Calculated properties

compound	space group	system	theory	remark	magnetic moment [μB per atom]	observed
tetragonal NaGdO2	I4_1/amd, tetragonal	(001) biaxial strain, ε = +3%	r2SCAN meta-GGA	-	1.75	-
monoclinic Cu2Mn2AsSb	P2_1/m, monoclinic	under uniaxial strain of -4.5% in the [100] direction, other dimensions fixed	DFT (PBE)	-	1.19	-
trigonal VWS3Se	P3m1, trigonal	fixed TaWS3Se cell	optB88-vdW	-	0.11	-
rhombohedral Cr3MnSi4	R3, rhombohedral	ε_biax = +1.6% in the (0001) plane, all other strains zero	DFT (PBE)	doubtful	0.40	-
tetragonal Co4FePt3	I4/mmm, tetragonal	-	r2SCAN+rVV10	-	1.51	-
AuInCr4S8	F-43m	spins alternating (001) planes	HSE06 hybrid DFT	-	0.00	-
HfTi2WO8	Imm2	-	DFT (PBEsol)	-	0.13	-
rhombohedral TiBiLa2O6	R3, rhombohedral	-	LAK	-	0.10	-
tetragonal La2CrO4	I4/mmm, tetragonal	-	AM05	-	0.35	-
Tl6MnGe2F18	P-3m1	-	r2SCAN meta-GGA	-	0.11	-
tetragonal WCrSe6	P4/mmm, tetragonal	-	DFT (PBEsol)	doubtful	0.22	-
orthorhombic MnPtTe2	Pmma, orthorhombic	under uniaxial strain of +2% in the [100] direction, other dimensions fixed	HSE06 hybrid DFT	-	1.03	-
monoclinic H4MnO2BrCl	Cm, monoclinic	under uniaxial strain of +1.5% in the [010] direction, other dimensions fixed	r2SCAN meta-GGA	-	0.56	-
cubic double perovskite Sr2CrReO6	-	-	PBE+U	-	0.10	Sr2CrReO6 (Fm-3m): saturation moment per atom = 0.129 μB (film, magnetometry)
orthorhombic MnZn3SeTe3	Amm2, orthorhombic	at 1 GPa	DFT (PBEsol)	-	0.62	-
MnFe3	P4/mmm	-	RPBE	-	1.93	-
MnPdCoCu5	Pmm2	-	DFT (PBEsol)	-	0.64	-
monoclinic CrTaTe4	P2/m, monoclinic	+1% [010] uniaxial strain	DFT-LDA	-	0.43	-
CrH2	Fm-3m	-	DFT (PBE)	not the ground state	0.32	-
ZrTi3CrN5	I4mm	-	AM05	-	0.24	-
hexagonal Ti3Co3Ge2Si	P-62m, hexagonal	-	PW91	-	0.08	-
orthorhombic MnNiF4	Cmmm, orthorhombic	-	revPBE	-	0.50	-
trigonal HfZrCrN3	P3m1, trigonal	-0.75% [1-100] uniaxial strain	r2SCAN meta-GGA	-	0.00	-
Mn6GaBi	P-6m2	-	DFT (PBE)	-	1.37	-
tetragonal Ag2CdV2O7	P-42_1m, tetragonal	-	PBE+U	-	0.00	-
orthorhombic Fe2RuPd2Ni3	Pmm2, orthorhombic	(010) biaxial strain, ε = +1.5%	DFT (PBEsol)	-	1.18	-
orthorhombic Fe2CoNiB2	Fmm2, orthorhombic	(001) biaxial strain, ε = +0.75%	RPBE	-	0.74	-
Cd2FeGe2O7	P-421m	-	PBE+U	-	0.34	-
orthorhombic Fe2CoPd	Amm2, orthorhombic	-	DFT-LDA	-	1.84	-
tetragonal Mn2Fe2CoNi3	P4mm, tetragonal	at 10 GPa	DFT (PBEsol)	doubtful	0.90	-
rhombohedral Co5Pd	R32, rhombohedral	-3% [1-100] uniaxial strain	DFT-LDA	-	1.41	-
cubic CoCr2O4	F-43m, cubic	fixed CoGa2O4 cell	DFT (PBE)	-	0.86	unstrained CoCr2O4 (spinel, Fd-3m): saturation moment per atom = 0.0257 μB